{"compound": "Fe5(PO4)4", "space_group": "P-1", "method": "r2SCAN+U", "volume [Å³/atom]": 12.2}
{"compound": "BaAgP3O9", "space_group": "P212121", "method": "r2SCAN", "volume [Å³/atom]": 14.5, "lab value": "volume 14.38 Å³/atom (diffraction)"}
{"compound": "Tl₂HgUBr₆", "space_group": "P1", "method": "r2SCAN+U", "volume [Å³/atom]": 41.7}
{"compound": "NaBaInTe3", "space_group": "P21/m", "method": "r2SCAN+rVV10", "volume [Å³/atom]": 36.6}